First-principles data

Q: What does DFT-LDA give for ordered Sn0.5Si0.5 in Pmma, orthorhombic (remark: without LO-TO splitting)?
A: The highest Γ-point phonon frequency is 418 1/cm.

Q: What does GGA-PBEsol give for hexagonal Na3Sb (+1.5% biaxial strain in the (0001) plane, other dimensions held)?
A: The hole eff. mass (directional harmonic avg.) is 0.169 m_e, the E_strain is 1.242 meV per atom and the ⟨σ∥⟩ (tension positive) is 0.832 GPa.

In experiments on PbTiO3 (P4mm), the formation enthalpy is -1198.7 kJ/mol (macedonite, 298.15 K).
Q: What does MACE-MPA-0+D3(BJ) (machine-learned potential) give for tetragonal PbTiO3 in P4mm, tetragonal?
A: The formation energy is -2.5 eV per atom.

Q: What does GGA-PBE give for CdMg4Se5 in I-4m2?
A: The ρ is 3.651 g/cm^3, the average nearest-neighbour interatomic distance is 2.605 Å, the lattice parameter a is 4.275 Å, the cell parameter along the c axis is 30.09 Å and the avg. NN distance at the Mg site (4 neighbors) is 2.599 Å.

Task: estimate the AM05 result for Al1 As4 Ga6 P3 in R3m, rhombohedral (+3% uniaxial strain along [11-20], other dimensions held).
Answer: electron band mass 0.16 m_e

Task: estimate the GGA-PBE result for ordered Sn0.25Si0.75C in P-43m, cubic.
Answer: hole eff. mass (directional harmonic avg.) 0.609 m_e

Task: estimate the SevenNet-0 (machine-learned potential) result for Cu1 Ni1 Sn2 in Pnnm, orthorhombic.
Answer: compression modulus 89 GPa

Q: What does r²SCAN give for Cu1 Fe1 Se2 in R-3m, rhombohedral (started as R-3m)?
A: The net magnetization is 0.8 Bohr magnetons per atom.

Task: estimate the PET-OMat-S (machine-learned potential) result for Ga2 Ge2 Te5 in P-3m1, trigonal (remark: doubtful: it includes the strain energy of another functional's geometry).
Answer: formation energy -0.1 eV per atom

Q: What does GGA-PBEsol give for In1 Sn1 in P63/mmc, hexagonal (-0.5% biaxial strain in the (11-20) plane)?
A: The lattice parameter a is 4.390 Å, the cell parameter along the c axis is 6.689 Å, the ρ is 6.904 g/cm^3, the average nearest-neighbour interatomic distance is 3.043 Å, the shortest bond length from Sn to its first coordination sphere is 3.043 Å and the longest Sn–X distance (X = first-shell neighbor) is 3.044 Å.

Q: What does DFT-LDA give for Ag1 F6 Ge1 in P-1, triclinic (remark: doubtful)?
A: The wavenumber of the lowest-lying optical phonon at the Brillouin zone centre (negative if imaginary) is 117.5 1/cm.

Q: What does MACE-MPA-0 (machine-learned potential) give for Ag1 Cr2 Cu1 Se4 in Cm, monoclinic (+2% biaxial strain in the (001) plane)?
A: The volume per atom is 21 Å³ per atom.

Task: estimate the r²SCAN result for manganite (HMnO2).
Answer: shortest bond length from O to its first coordination sphere 1.016 Å and longest O–X distance (X = first-shell neighbor) 1.569 Å

Q: What does MACE-MPA-0 (machine-learned potential) give for Bi1 Cl1 Cu2 in R3m, rhombohedral?
A: The C44 is 10.64 GPa, the ν_VRH is 0.388, the polycrystalline longitudinal elastic wave velocity vl is 3.008 km s⁻¹, the polycrystalline transverse sound velocity is 1.286 km s⁻¹ and the Debye temperature (elastic) is 153.9 K.

Measurements on LiBi (P4/mmm) find a Debye temperature of 133 K (calorimetric, T^3 term of low-temperature heat capacity in 1 kOe).
Q: What does vdW-DF give for CuAu-type LiBi?
A: The Debye temperature (elastic) is 135.4 K.

Experimentally, unstrained K2GeF6 (P-3m1) has a volume of 14.13 Å³/atom (diffraction).
Q: What does r²SCAN give for trigonal K2GeF6 (+1% uniaxial strain along [0001])?
A: The volume per atom is 14 Å³ per atom.